{"formula": "W3Ta", "sg": "#65", "case": "(010) surface plane, 4.5 Å film", "xc": "vdW-DF-C09", "workfunction [eV]": 4.52}
{"formula": "NiPdSi2", "sg": "#4", "case": "(100) surface plane, 13.6 Å film", "xc": "PBEsol", "workfunction [eV]": 4.88}
{"formula": "PtCo", "sg": "#166", "case": "(11-20) surface plane, 9.3 Å film", "xc": "r2SCAN", "workfunction [eV]": 4.66}
{"formula": "δ′-Ti2N", "sg": "#141", "case": "(110) surface plane, 7.3 Å film", "xc": "PBEsol", "workfunction [eV]": 3.37}
{"formula": "NiFe2", "sg": "#164", "case": "(10-10) surface plane, 14.0 Å film", "xc": "PBEsol", "workfunction [eV]": 4.36}
{"formula": "Au", "sg": "#225", "case": "(001) surface plane, 6.1 Å film", "xc": "rSCAN", "workfunction [eV]": 5.21, "experiment": "work function 5.47 eV (fcc, single crystal, (001) face)"}
{"formula": "Al5Co2", "sg": "#12", "case": "(001) surface plane, 11.9 Å film", "xc": "LDA", "workfunction [eV]": 4.09}
{"formula": "β-Ni4Mo", "case": "(110) surface plane, 4.1 Å film", "xc": "PBE", "workfunction [eV]": 4.63}
{"formula": "β-tin-type InSb", "sg": "I-4m2", "case": "(100) surface, 14.5 Å film", "xc": "PW91", "workfunction [eV]": 4.23, "experiment": "InSb (F-43m): work function 4.77 eV (300 K, photoelectric emission)"}
{"formula": "HfTi2", "sg": "C2/m", "case": "(010) surface, 9.2 Å film", "xc": "PBE", "workfunction [eV]": 3.26}
{"formula": "NiFe3", "case": "(111) surface slab, about 8 Å thick", "xc": "PBEsol", "workfunction [eV]": 5.07}
{"formula": "Ta2WSi6", "case": "(001) film, about 13 Å thick ({0001} on the underlying hexagonal axes)", "xc": "RPBE", "workfunction [eV]": 3.95}
{"formula": "tetragonal FeTe", "sg": "#129", "case": "two-dimensional structure, 3 layers", "xc": "PBE+D3(BJ)", "workfunction [eV]": 4.29, "experiment": "FeTe (P4/nmm): work function 4.43 eV (film, 10 layers, (001) face, UPS)"}
{"formula": "SnSi4C3Ge2", "sg": "#119", "case": "(100) surface plane, 6.9 Å film", "xc": "LDA", "workfunction [eV]": 4.79}
{"formula": "NiCoGeSi", "sg": "#26", "case": "(110) surface plane, 8.4 Å film", "xc": "LDA", "workfunction [eV]": 4.76}
{"formula": "SiC3", "sg": "#160", "case": "(11-20) surface plane, 7.1 Å film", "xc": "PBE+D3(BJ)", "workfunction [eV]": 4.91}
{"formula": "rock-salt TiC", "sg": "Fm-3m", "case": "(110) surface, 12.3 Å film", "xc": "WC", "workfunction [eV]": 3.95, "experiment": "work function 3.7 eV ((110) face)"}
{"formula": "HgNa", "case": "(001) surface slab, about 8 Å thick, with Pb for the outermost Hg", "xc": "r2SCAN", "workfunction [eV]": 3.38}
{"formula": "ScSbSe2Te", "sg": "#160", "case": "two-dimensional structure, 3 layers", "xc": "PBE+D3(BJ)", "remark": "doubtful", "workfunction [eV]": 5.57}
{"formula": "δ-HfN", "case": "(001) surface plane, 11.3 Å film", "xc": "PBE", "workfunction [eV]": 2.30, "experiment": "HfN (Fm-3m): work function 3.7 eV"}
{"formula": "Co", "sg": "Fm-3m", "case": "(001) surface, 8.7 Å film", "xc": "rev-vdW-DF2", "workfunction [eV]": 4.97, "experiment": "Co (fcc, Fm-3m): work function 5 eV"}
{"formula": "C40 NbSi2", "sg": "#181", "case": "(0001) surface plane, 11.0 Å film", "xc": "PBE", "workfunction [eV]": 4.05, "experiment": "NbSi2 (P6222): work function 4.19 eV (298 K)"}
{"formula": "VTa2Si6", "sg": "#21", "case": "(001) surface plane, 6.5 Å film", "xc": "PBEsol", "workfunction [eV]": 4.13}
{"formula": "NiTiSi4", "sg": "#166", "case": "(11-20) surface plane, 3.7 Å film", "xc": "PBE", "workfunction [eV]": 4.31}
{"formula": "AuSe", "case": "(010) surface slab, about 8 Å thick, with Cu for the outermost Au", "xc": "HSEsol", "workfunction [eV]": 5.00}
{"formula": "Ni2LaGe2", "sg": "#139", "case": "(100) surface plane, 6.2 Å film", "xc": "AM05", "workfunction [eV]": 3.49}
{"formula": "TiNbMo2", "sg": "Imm2", "case": "(010) surface, 6.6 Å film", "xc": "LDA", "workfunction [eV]": 4.41}
{"formula": "TiSi", "sg": "#65", "case": "(100) surface plane, 9.0 Å film", "xc": "LDA", "workfunction [eV]": 4.11}
{"formula": "Fe5CoNi2", "sg": "Cmm2", "case": "(010) surface, 7.7 Å film", "xc": "PBEsol", "workfunction [eV]": 4.93}
{"formula": "Fe", "case": "(001) surface slab, about 7 Å thick, with Ti for the outermost Fe", "xc": "WC", "remark": "doubtful", "workfunction [eV]": 4.02}
{"formula": "Zr2CN", "sg": "C2/m", "case": "(010) surface, 8.2 Å film", "xc": "PBE", "workfunction [eV]": 3.00}
{"formula": "CdAg2Li", "sg": "#225", "case": "(110) surface plane, 4.7 Å film", "xc": "revPBE+D3(BJ)", "workfunction [eV]": 3.64}